Calculated properties

β-quartz SiO₂; MACE-MPA-0 (machine-learned potential); energy relative to the Cc structure: 11.89 meV/atom
CoNi7Si3Ge (space group Pm), -1.2% uniaxial strain along [001]; PBEsol; longest distance from Co to its first shell of neighbours: 2.717 Å; mean transverse strain: 0.428 %
Pb₂SSe, 2D sheet, +2% uniaxial strain along a shortest lattice vector; HSEsol (remark: doubtful); electron affinity: 3.16 eV
cubic perovskite CsSnF₃; CHGNet 0.3.0 (machine-learned potential); volume: 21.6 Å³/atom; vs measured: CsSnF3 (P21/c): volume 22.72 Å³/atom (296 K, diffraction)
magnesium zinc oxide MgZnO₂ (space group Cm, monoclinic), Cm order with 56% unlike pairs; LDA (remark: doubtful: it includes the strain energy of another functional's geometry); energy of formation: -2.29 eV/atom
cadmium chromium telluride CdCr₂Te₄ (space group Fd3̄m, cubic); SevenNet-l3i5 (machine-learned potential); shear modulus (Hill average): 13.32 GPa; Young's modulus (Hill average): 36.84 GPa; elastic constant C11: 65.08 GPa; elastic constant C12: 46.05 GPa; elastic constant C44: 16.69 GPa
Zr2CN (space group P4/mmm); PBE; volume: 12.6 Å³/atom
B1 InSb; PET-OMat-S (machine-learned potential); volume: 29.0 Å³/atom; vs measured: InSb (F-43m): volume 33.98 Å³/atom (diffraction)
hafnium zirconium oxide HfZrO₄ (space group I4₁md, tetragonal); PBE; density: 7.126 g/cm³; mean distance to the nearest neighbour: 2.105 Å; lattice constant a: 6.916 Å; lattice constant c: 6.502 Å; mean distance from the Zr site to its 6 nearest neighbours: 2.117 Å
BaNCSCl (space group P2₁/m, monoclinic), -1.5% uniaxial strain along [010]; PBE; lattice constant a: 5.897 Å; lattice constant b: 4.577 Å; lattice constant c: 9.076 Å; density: 3.165 g/cm³; mean distance to the nearest neighbour: 2.004 Å; shortest distance from Ba to its first shell of neighbours: 2.855 Å; vs measured: BaNCSCl (P21/m): a = 5.886, b = 4.658, c = 8.644 Å (single crystal, single-crystal X-ray diffraction, on the paper's own axes)
CoCuSbP (space group P3m1), -1% biaxial strain in the (11-20) plane; PBE; strain normal to the (11-20) plane: 1.053 %
barium calcium fluoride BaCaF₄ (space group P4/mmm, tetragonal); HSE06@PBE; calculated band gap: 8.28 eV
zirconium titanium nitride ZrTi₇N₈ (space group C2/m, monoclinic); PBEsol; energy of formation: -1.94 eV/atom
magnesium cadmium telluride MgCdTe₂ (space group P3m1, trigonal), +4.5% shear strain between [1-100] and [0001]; LDA; mean electron mass: 0.10 m_e
AlBN₂ (space group R3m, rhombohedral), +1% biaxial strain in the (0001) plane; PBEsol; energy relative to the unstrained cell: 2.768 meV/atom; mean in-plane stress, positive in tension: 5.544 GPa
TiNbO4 (space group Cmmm), -2% biaxial strain in the (100) plane; PET-OMAD-S (machine-learned potential); energy relative to the unstrained cell: 16.12 meV/atom; mean in-plane stress, positive in tension: -12.39 GPa
W3MoS6Te2 (space group Pm), +1.5% biaxial strain in the (001) plane; PET-OMAD-S+D3(BJ) (machine-learned potential); energy relative to the unstrained cell: 6.192 meV/atom; mean in-plane stress, positive in tension: 3.545 GPa
Ag₂CuAl intermetallic (space group P4/mmm, tetragonal), at 16 GPa; SevenNet-0 (machine-learned potential); volume: 14.0 Å³/atom
Al₇As₆Sb (space group I4̄m2, tetragonal); PET-OMAD-S (machine-learned potential); elastic constant C44: 45.64 GPa
K2SeBr6 (space group Fm-3m), +1.5% biaxial strain in the (001) plane; PBEsol; mean electron mass: 0.32 m_e
niobium ruthenium iridium oxide NbRu₂IrO₈ (space group Imm2, orthorhombic), at 10 GPa; PBEsol; density of states within about 0.4 eV of the Fermi level: 0.453 states/eV per atom
cadmium zinc sulfide CdZnS₂ (space group P4̄m2, tetragonal), P-4m2 order; Stillinger-Weber (force field); volume: 22.2 Å³/atom
cadmium zinc chloride CdZnCl₄, 2D sheet, +2.4% biaxial strain in its plane; HSE06@PBE; calculated smallest direct gap: 5.195 eV
Hg₂Zn₂S₃Te (space group P3m1, trigonal), +2.25% shear strain between [1-100] and [0001]; PBE; mean distance to the nearest neighbour: 2.497 Å; shortest distance from Zn to its first shell of neighbours: 2.367 Å; longest distance from Zn to its first shell of neighbours: 2.677 Å
bismuth tantalum oxide BiTaO₄ (space group I4₁/a, tetragonal); PW91; energy relative to the Cmmm structure: -136.0 meV/atom
ZrCrN2 (space group P4/mmm); PBE; density of states within about 0.2 eV of the Fermi level: 0.369 states/eV per atom; mean Fermi velocity: 5.469 10⁵ m/s; spin polarisation near the Fermi level: 27.31 %; shear modulus (Hill average): 147.0 GPa; Young's modulus (Hill average): 362.6 GPa; elastic constant C11: 436.0 GPa
lithium aluminum sulfide LiAlS₂ (space group P3m1, trigonal); PET-MAD-S 1.6 (machine-learned potential); volume: 19.8 Å³/atom
indium gallium aluminum antimonide InGa₂AlSb₄ (space group R3m, rhombohedral), +1.5% uniaxial strain along [0001]; r²SCAN; mean transverse strain: -0.292 %
cadmium manganese oxide CdMnO₂ (space group R3̄m, rhombohedral), -2.4% biaxial strain in the (0001) plane; PBEsol; net moment: 1.24 μB/atom
hafnium sulfide HfS₂, 2D sheet; r²SCAN; lowest optical phonon at the zone centre (negative if imaginary): 155.1 cm⁻¹
HfSiC₂ (space group P6₃mc, hexagonal); PBEsol; volume: 13.0 Å³/atom
wurtzite SnC; PBE; mean electron mass: 0.08 m_e